DFT results

Crystal & Space group & System & Method & Remark & Result & expt. \\
\hline
CsK2Cu3As2 & R-3m & - & DSH & - & theoretical band gap 2.53 eV & - \\
tetragonal CsNaIn2Si2 & P4mm & - & r2SCAN & - & density 3.951 g/cm³; mean distance to the nearest neighbour 3.016 Å; lattice constant a 4.511 Å; lattice constant c 9.122 Å; mean distance from the Cs site to its 13 nearest neighbours 4.081 Å & - \\
zinc-blende CdTe & F-43m & +2.25% shear strain between [001] and [110] & r2SCAN & - & theoretical band gap 1.11 eV & unstrained CdTe (F-43m): band gap = 1.44 eV \\
tetragonal BeCdGe2Bi4 & I-4 & - & r²SCAN+SOC & - & density of states within about 0.2 eV of the Fermi level 0.121 states/eV per atom & - \\
Al3P2Sb & Cm & - & HISS & - & theoretical smallest direct gap 1.736 eV & - \\
tetragonal Mg4SSe2Te & P-4m2 & +1.6% strain along [110], no Poisson relaxation & PBEsol & without LO-TO splitting & top optical phonon 327 cm⁻¹ & - \\
orthorhombic MgSiPAs & I2_12_12_1 & - & r2SCAN & - & mean electron mass 0.35 electron masses & - \\
orthorhombic Mo3Mn3Ir3Si2Ge & Imm2 & - & r2SCAN & doubtful & density of states within about 0.4 eV of the Fermi level 0.313 states/eV per atom; spin polarisation near the Fermi level 57.69 %; highest zone-centre vibration of the computed cell 305.9 cm⁻¹; largest spin moment on one atom 3.155 μB; energy of mixing from MoMnIrSi and MoMnIrGe in the F-43m structure 0.877 meV/atom & - \\
orthorhombic LaY3C8 & Immm & - & r2SCAN & - & density of states within about 0.4 eV of the Fermi level 0.277 states/eV per atom; highest zone-centre vibration of the computed cell 1703 cm⁻¹; energy of mixing from YC2 and LaC2 in the I4/mmm structure 30.46 meV/atom & - \\
orthorhombic TaTi2Ni6Al3 & Immm & - & EAM (force field) & - & volume 13.9 Å³ per atom & - \\
trigonal Hf3PtS3Se5 & P3m1 & (0001)-plane biaxial strain: +2% & r²SCAN+rVV10 & - & lattice constant a 3.761 Å; lattice constant c 23.31 Å; density 7.105 g/cm³; mean distance to the nearest neighbour 2.586 Å; shortest distance from Se to its first shell of neighbours 2.508 Å; longest distance from Se to its first shell of neighbours 2.686 Å & - \\
tetragonal AlRu2B2 & P4/mbm & - & MACE-MPA-0 (machine-learned potential) & doubtful: it relaxed to a cell whose proportions differ from the given one's by over 8% & volume 10.1 Å³ per atom & - \\
tetragonal YInSc2Te2 & P4mm & - & r2SCAN & - & lattice constant a 4.420 Å; lattice constant c 8.143 Å; density 5.730 g/cm³; mean distance to the nearest neighbour 3.037 Å; mean distance from Y to its 5 nearest neighbours 3.270 Å & - \\
orthorhombic Sr2PtZn & Amm2 & - & r²SCAN+SOC & - & energy of formation -0.61 eV per atom & - \\
trigonal Ti3TaSn2 & P-3m1 & - & PBEsol & without LO-TO splitting & top optical phonon 276 cm⁻¹ & - \\
orthorhombic InGa2AlAs4 & Amm2 & uniaxial [100] strain of -1% & LDA & - & energy relative to the unstrained cell 0.832 meV/atom; uniaxial stress, positive in tension -1.059 GPa & - \\
LaHBr2 & R3m & - & HSE06+BSE & doubtful & binding energy of the lowest direct exciton 0.830 eV; energy of the lowest bright exciton 4.184 eV; refractive index at 589 nm with excitons 2.193 & - \\
orthorhombic SrTiSi2O7 & Cmcm & - & GW (G0W0@HSE06) & - & theoretical smallest direct gap 7.432 eV & - \\
monoclinic RbKAuAs & P2_1/m & under biaxial strain of -2.25% in the (010) plane, other dimensions fixed & PBEsol & - & energy relative to the unstrained cell 6.030 meV/atom; mean in-plane stress, positive in tension -1.506 GPa & - \\
tetragonal NaAlSe2 & I-42d & - & PBEsol & - & hole mass (harmonic mean over directions) 0.551 m_e; elastic constant C11 66.60 GPa; elastic constant C12 24.78 GPa; elastic constant C13 26.42 GPa; elastic constant C33 24.11 GPa & - \\
rhombohedral Cd7SeTe6 & R3m & - & PET-OMAD-S (machine-learned potential) & - & elastic constant C44 11.78 GPa; Poisson's ratio (Hill average) 0.350; longitudinal speed of sound in a polycrystal 3.189 km/s; transverse speed of sound in a polycrystal 1.532 km/s; elastic Debye temperature 159.3 K & - \\
cubic CaLaPdGa & F-43m & - & LDA & - & density of states within about 0.2 eV of the Fermi level 0.706 states/eV per atom; mean Fermi velocity 4.154 10⁵ m/s & - \\
orthorhombic NiCu2 & Cmcm & in the TiCu2 lattice & r²SCAN+rVV10 & doubtful: the average over energy may be far from the value at the Fermi level itself, and can even change the other way & density of states within about 0.4 eV of the Fermi level 0.952 states/eV per atom & - \\
tetragonal PbGe3Te8 & P422 & - & PBEsol & - & density of states within about 0.4 eV of the Fermi level 0.295 states/eV per atom; highest zone-centre vibration of the computed cell 155.2 cm⁻¹ & - \\
rhombohedral TaNbC2 & R3m & - & BEEF-vdW & doubtful: it includes the strain energy of another functional's geometry & energy of formation -0.56 eV per atom & - \\
monoclinic CrBiO4 & C2/c & - & r²SCAN+rVV10 & - & density of states within about 0.4 eV of the Fermi level 0.252 states/eV per atom; spin polarisation near the Fermi level 99.86 %; largest spin moment on one atom 0.871 μB & - \\
rhombohedral Rb4ZnSb2 & R-3m & - & HSE06 & - & volume 48.4 Å³ per atom & - \\
trigonal B3PAsSb & P3m1 & - & PBEsol & - & elastic constant C13 42.14 GPa; elastic constant C33 327.6 GPa; elastic constant C44 104.1 GPa; Poisson's ratio (Hill average) 0.163; Vickers hardness (empirical estimate) 17.40 GPa; longitudinal speed of sound in a polycrystal 7.543 km/s & - \\
monoclinic AlGa3P2Sb2 & C2 & - & CAM-B3LYP & - & theoretical band gap 3.95 eV & - \\
orthorhombic MoPd3 & Pmmn & - & SevenNet-0 (machine-learned potential) & - & shear modulus (Hill average) 38.37 GPa; Young's modulus (Hill average) 107.8 GPa; Poisson's ratio (Hill average) 0.405; longitudinal speed of sound in a polycrystal 4.621 km/s; transverse speed of sound in a polycrystal 1.846 km/s; elastic Debye temperature 250.7 K & - \\
trigonal LaCu2InO4 & P-3m1 & (0001)-plane biaxial strain: -1.5% & r²SCAN+rVV10 & - & theoretical smallest direct gap 1.126 eV & - \\
hexagonal SrPdO3 & P6_322 & - & SG4 & without LO-TO splitting & top optical phonon 608 cm⁻¹ & - \\